Simulation summary

In experiments on unstrained C4H5BrN2O (P-1), the volume is 11.53 Å³/atom (293 K, diffraction).
Q: What does rVV10 give for C$_{4}$H$_{5}$BrN$_{2}$O (space group No. 2) ((001)-plane biaxial strain: -1%)?
A: The atomic volume is 10.7 Å³/atom.

Task: estimate the mBEEF result for Se$_{4}$Te$_{2}$TiW$_{2}$ (space group No. 156) (remark: doubtful: it includes the strain energy of another functional's geometry).
Answer: ΔE$_{f}$ -0.45 eV/atom

Task: estimate the LDA result for C$_{17}$H$_{22}$B$_{10}$ (space group No. 2) (under 1.5 GPa pressure).
Answer: electron effective mass 3.47 m_0

Experimentally, unstrained GaP (F-43m) has an electronic permittivity of 9.1 (optical dielectric constant) and a refractive index of 3.36 (at 640 nm).
Q: What does PBEsol give for gallium monophosphide (GaP) (space group No. 166) (sheared by +1.5% between the [11$\bar{2}$0] and [1$\bar{1}$00] axes) (remark: doubtful)?
A: The mean electronic dielectric constant ε$_{∞}$ is 12.64 and the mean long-wavelength refractive index is 3.555.

Experiment gives Br (Cmce) a volume of 32.25 Å³/atom (80 K, diffraction).
Task: estimate the r²SCAN+rVV10 result for elemental bromine (Br) (space group No. 139).
Answer: atomic volume 28.0 Å³/atom

Q: What does r²SCAN+D3(BJ) give for C$_{2}$H$_{6}$Br$_{5}$SeTa (space group No. 36) (remark: doubtful)?
A: The electron effective mass is 3.79 m_0.

Task: estimate the mBEEF result for Au$_{3}$Ti (space group No. 221).
Answer: calculated band gap E$_{g}$ 0.00 eV

Task: estimate the PBEsol result for Cu$_{2}$KO$_{4}$P (space group No. 121).
Answer: hole eff. mass (directional harmonic avg.) 1.695 m_0

Q: What does MVS give for SeSr$_{4}$Te$_{3}$ (space group No. 65) (+2.4% [100] uniaxial strain, lateral dimensions fixed)?
A: The hole eff. mass (directional harmonic avg.) is 0.472 m_0.

Q: What does WC give for As$_{2}$CK$_{2}$ (space group No. 139)?
A: The atomic volume is 40.6 Å³/atom.

Q: What does OFR2 give for Ba$_{2}$CuH$_{6}$ (space group No. 139)?
A: The near-Fermi-level density of states (DOS, window half-width ≈ 0.2 eV) is 0.154 states/eV per atom.

Task: estimate the r2SCAN result for Cd$_{2}$GeSe$_{4}$ (space group No. 121).
Answer: second-order elastic constant C$_{13}$ 27.14 GPa, second-order elastic constant C$_{33}$ 39.24 GPa, second-order elastic constant C$_{44}$ 21.14 GPa, Poisson's ratio from the Hill-averaged bulk and shear moduli 0.307, aggregate compressional wave velocity V$_{P}$ 3.081 km/s and shear sound speed (polycrystalline) 1.625 km/s

Experimentally, As2S5 (amorphous) has a formation enthalpy of -34.76 kcal/mol (298 K).
Task: estimate the PET-OMAD-S (machine-learned potential) result for diarsenic pentasulfide (As$_{2}$S$_{5}$) (space group No. 12) (remark: doubtful: it includes the strain energy of another functional's geometry).
Answer: ΔE$_{f}$ 0.01 eV/atom

Q: What does r2SCAN give for CdCu$_{2}$GeSe$_{2}$Te$_{2}$ (space group No. 5) ((010)-plane biaxial strain: -2.4%)?
A: The ΔE vs. the undeformed cell is 6.436 meV/atom and the mean in-plane normal stress in the tension-positive convention is -1.653 GPa.

Q: What does BEEF-vdW give for C$_{6}$H$_{11}$AuCl$_{2}$S$_{3}$ (space group No. 19) (+2% [001] uniaxial strain, lateral dimensions fixed)?
A: The hole eff. mass (directional harmonic avg.) is 5.120 m_0.

Task: estimate the r2SCAN result for CaINSr (space group No. 164).
Answer: shear sound speed (polycrystalline) 2.642 km/s and elastic-constant Debye temperature T$_{D}$ 298.7 K

Task: estimate the PBE0@PBE result for a 2D slab of MoO$_{6}$W (strained +1% along both in-plane axes).
Answer: calculated band gap E$_{g}$ 3.78 eV

In the lab, unstrained YSi2 (phase not stated) shows a band gap of 0 eV (metallic, no gap).
Task: estimate the MN12-SX result for ThSi2-type YSi2 (space group I41/amd) (+1% biaxial strain in the (110) plane).
Answer: calculated band gap E$_{g}$ 0.00 eV

Q: What does EAM (force field) give for AuAg (space group I41/amd) (started as I41/amd)?
A: The second-order elastic constant C$_{44}$ is 53.20 GPa, the Poisson's ratio from the Hill-averaged bulk and shear moduli is 0.387, the aggregate compressional wave velocity V$_{P}$ is 3.493 km/s, the shear sound speed (polycrystalline) is 1.499 km/s and the elastic-constant Debye temperature T$_{D}$ is 197.2 K.

Q: What does r2SCAN give for wurtzite-derived N$_{3}$PZn$_{2}$?
A: The atomic volume is 10.4 Å³/atom.

Q: What does mBEEF give for AlPt$_{12}$Si$_{3}$ (space group No. 123)?
A: The ΔE$_{f}$ is -0.52 eV/atom.

Task: estimate the MACE-MPA-0 (machine-learned potential) result for CdNiPt$_{4}$ (space group No. 123).
Answer: shear modulus (VRH average) 66.71 GPa, Young's modulus (Voigt–Reuss–Hill average) 180.2 GPa, second-order elastic constant C$_{11}$ 302.9 GPa, second-order elastic constant C$_{12}$ 119.6 GPa, second-order elastic constant C$_{13}$ 174.3 GPa and second-order elastic constant C$_{33}$ 267.7 GPa

Task: estimate the PBEsol result for Ti4TaC5 (space group I4/m) (at 5 GPa).
Answer: atomic volume 10.0 Å³/atom

Task: estimate the r2SCAN result for Ga$_{2}$Mg$_{3}$O$_{6}$ (space group No. 160).
Answer: calculated minimum vertical band gap 3.317 eV

Q: What does MACE-MPA-0+D3(BJ) (machine-learned potential) give for RbIrS2 (space group P-3m1)?
A: The lowest zone-center optical phonon frequency (negative if imaginary) is 77.72 cm^-1.

Task: estimate the PET-OMat-S (machine-learned potential) result for Be$_{3}$HgS$_{4}$ (space group No. 215) (remark: without LO-TO splitting).
Answer: ω$_{max}$(Γ) 539 cm^-1

Q: What does PBEsol give for Ta3Ni (space group Pm-3n) (remark: without LO-TO splitting)?
A: The ω$_{max}$(Γ) is 273 cm^-1.

Q: What does r²SCAN+SOC give for Ge$_{6}$Ir$_{7}$Y$_{4}$ (space group No. 229)?
A: The near-Fermi-level density of states (DOS, window half-width ≈ 0.4 eV) is 0.362 states/eV per atom.

Task: estimate the SG4 result for Li$_{7}$Nb$_{12}$S$_{24}$ (space group No. 2).
Answer: atomic volume 17.0 Å³/atom

Task: estimate the r²SCAN+D3(BJ) result for PtS$_{4}$Ti (space group No. 10).
Answer: calculated band gap E$_{g}$ 0.66 eV

Q: What does vdW-DF-C09 give for Co$_{3}$CuN (space group No. 221)?
A: The incompressibility is 226 GPa.

Task: estimate the HSEsol result for Ag$_{3}$Ni$_{4}$W (space group No. 139).
Answer: atomic volume 13.2 Å³/atom